First-principles data

orthorhombic Hf-Rh-Ni-Cu compound HfRhNiCu [Pmmm], (001) plane strained biaxially by +0.8%
functional: hybrid DFT (HSE06)
theoretical band gap: 0.00 eV

h-MgO [P63/mmc], at 8 GPa
functional: r2SCAN0
theoretical band gap: 6.50 eV
experiment: MgO (Fm-3m) at ambient pressure: band gap 7.77 eV (reflectance)

MoPt [Pmma], +0.5% uniaxial strain along [001]
functional: hybrid DFT (HSE06)
theoretical band gap: 0.00 eV

monoclinic AlNbO4 [C2/m]
functional: DD-PBE0
theoretical band gap: 5.94 eV

triclinic Ba$_{2}$Sr$_{2}$Ti$_{2}$Te$_{7}$Se [P1], at 4 gigapascals
functional: hybrid DFT (HSE06)
theoretical band gap: 1.17 eV

tetragonal Hf-Au compound HfAu$_{4}$ [I4/m]
functional: HISS
theoretical band gap: 0.00 eV

hexagonal Mn-Ga-Al compound MnGa$_{2}$Al$_{6}$ [P$\bar{6}$2m]
functional: r2SCAN+SOC
theoretical band gap: 0.00 eV

tetragonal Ga$_{5}$NAs$_{4}$ [I$\bar{4}$]
functional: HISS
theoretical band gap: 1.78 eV

orthorhombic Ca$_{3}$TaN$_{3}$ (calcium tantalum nitride) [Cmcm]
functional: DFT (LDA)
theoretical band gap: 0.65 eV

tetragonal La-In compound LaIn$_{3}$ [I4/mmm]
functional: HSEsol
theoretical band gap: 0.00 eV
experiment: LaIn3 (AuCu3 type, Pm-3m): band gap 0 eV (a metal, no gap)

BeAg2GeTe3Se [P1]
functional: SCAN
theoretical band gap: 0.66 eV

orthorhombic Sr$_{2}$MnO$_{3}$ (strontium manganese oxide) [Immm], uniaxially strained by +1% along [010], zero transverse strain
functional: hybrid DFT (HSE06)
theoretical band gap: 0.00 eV

triclinic Cu$_{2}$GaAlSeS$_{3}$ [P1]
functional: HISS
theoretical band gap: 3.08 eV

hexagonal CsScO$_{2}$ (cesium scandium oxide) [P6$_{3}$/mmc]
functional: hybrid DFT (HSE06)
theoretical band gap: 3.80 eV

hexagonal Zr-Ga compound ZrGa$_{2}$ [P6/mmm]
functional: hybrid DFT (HSE06)
theoretical band gap: 0.00 eV

tetragonal Pt-Au-Al compound Pt$_{2}$AuAl [P4/mmm]
functional: DFT (r2SCAN)
theoretical band gap: 0.00 eV

monoclinic SnSi$_{7}$ (tin silicide) [Cm], (001) plane strained biaxially by -1.6%
functional: hybrid DFT (HSE06)
theoretical band gap: 0.58 eV

β-Sn$_{3}$N$_{4}$
functional: hybrid DFT (HSE06)
theoretical band gap: 1.49 eV
experiment: Sn3N4 (γ, spinel, Fd-3m): band gap 1.55 eV

tetragonal HfV$_{3}$P$_{2}$ (hafnium vanadium phosphide) [I4mm], (110) plane strained biaxially by +0.75%
functional: DFT-PBEsol
theoretical band gap: 0.00 eV

Cu2InGaW4O16 [C2]
functional: hybrid DFT (HSE06)
theoretical band gap: 2.18 eV

trigonal B$_{3}$P$_{2}$Sb [P3m1], +1.5% biaxial (0001) strain at constant perpendicular cell length
functional: hybrid DFT (HSE06)
theoretical band gap: 0.99 eV

Zn2Cd2SeTe3 [C2], on the lattice of Zn2Cd2STe3
functional: DFT (r2SCAN)
theoretical band gap: 1.42 eV

rhombohedral AgAlS$_{2}$ (silver aluminum sulfide) [R$\bar{3}$m], (0001) plane strained biaxially by +2%
functional: hybrid DFT (HSE06)
theoretical band gap: 2.75 eV
experiment: unstrained AgAlS2 (I-42d): band gap 3.13 eV (single crystal, room-temperature gap)

trigonal InGa$_{5}$P$_{3}$Sb$_{3}$ [P3m1], -3% biaxial (11$\bar{2}$0) strain at constant perpendicular cell length
functional: DFT-PBEsol
theoretical band gap: 0.00 eV

monoclinic In$_{3}$AlSb$_{2}$Te$_{6}$ [C2/m]
functional: HSEsol
theoretical band gap: 0.00 eV

tetragonal Sr-Ca-Ga compound Sr$_{3}$CaGa$_{2}$ [P4/mmm]
functional: hybrid DFT (HSE06)
theoretical band gap: 0.00 eV

trigonal BaSrZn$_{2}$SiGa [P3m1]
functional: hybrid DFT (HSE06)
theoretical band gap: 0.00 eV

MgAgGaTe3 [Cm]
functional: rSCAN
theoretical band gap: 0.53 eV

trigonal BeZn$_{2}$Te$_{3}$ (beryllium zinc telluride) [P3m1]
functional: hybrid DFT (HSE06)
theoretical band gap: 2.69 eV

orthorhombic Ga$_{5}$Al$_{3}$Sb$_{4}$As$_{4}$ [Amm2], ε_[100] = +3%, uniaxial
functional: B1WC
theoretical band gap: 0.78 eV

trigonal SrCd$_{2}$O$_{3}$ (strontium cadmium oxide) [P$\bar{3}$m1]
functional: LAK
theoretical band gap: 1.50 eV

CsMgBr3 [P63/mmc], on the lattice of CsMgI3
functional: rSCAN
theoretical band gap: 4.31 eV